Q: What does r²SCAN+U give for the barium chromium fluoride BaCrF4 in No. 140?
A: The average volume per atom is 16.9 Å^3/atom.

Q: What does r²SCAN+U give for the lithium cobalt chloride Li4CoCl6 in No. 9?
A: The average volume per atom is 22.0 Å^3/atom.

Q: What does r2SCAN give for the Ca-Ru-Zn compound Ca2RuZn6 in No. 164?
A: The average volume per atom is 17.9 Å^3/atom.

Q: What does r²SCAN+rVV10 give for NpSe2S in P21/m?
A: The average volume per atom is 25.6 Å^3/atom.

Task: estimate the r2SCAN result for RbAgCO3 in No. 73.
Answer: average volume per atom 15.7 Å^3/atom

Q: What does r2SCAN give for the Zr-V-Rh compound Zr2V3Rh in No. 166?
A: The average volume per atom is 16.5 Å^3/atom.

Q: What does r2SCAN give for TaRuRhPt in Pmmm?
A: The average volume per atom is 14.7 Å^3/atom.

Q: What does r2SCAN give for the Y-Ag-Al compound YAg3Al2 in No. 63?
A: The average volume per atom is 19.4 Å^3/atom.

Q: What does r2SCAN give for the Ba-Pt-In compound BaPtIn4 in No. 51?
A: The average volume per atom is 26.4 Å^3/atom.

Q: What does r²SCAN+rVV10 give for the lithium uranium telluride Li3UTe4 in No. 13?
A: The average volume per atom is 27.1 Å^3/atom.

Q: What does r2SCAN give for the V-Mn-Ru-Rh compound VMnRuRh in No. 216?
A: The average volume per atom is 13.6 Å^3/atom.

Q: What does r2SCAN give for Y2FeRh2Ir2B4 in No. 69?
A: The average volume per atom is 13.0 Å^3/atom.

Q: What does r²SCAN+rVV10 give for Na3Y2NpSe6 in C2/m?
A: The average volume per atom is 25.6 Å^3/atom.

Task: estimate the r²SCAN+rVV10 result for Y4AuTe3 in Cmmm.
Answer: average volume per atom 28.5 Å^3/atom

Q: What does r2SCAN give for the Ga-Al compound Ga3Al in No. 139?
A: The average volume per atom is 17.2 Å^3/atom.

Q: What does r²SCAN+U give for MnHP2O7 in No. 14?
A: The average volume per atom is 11.2 Å^3/atom.
In experiments on MnHP2O7 (P21/c), the volume is 11.04 Å³/atom (diffraction).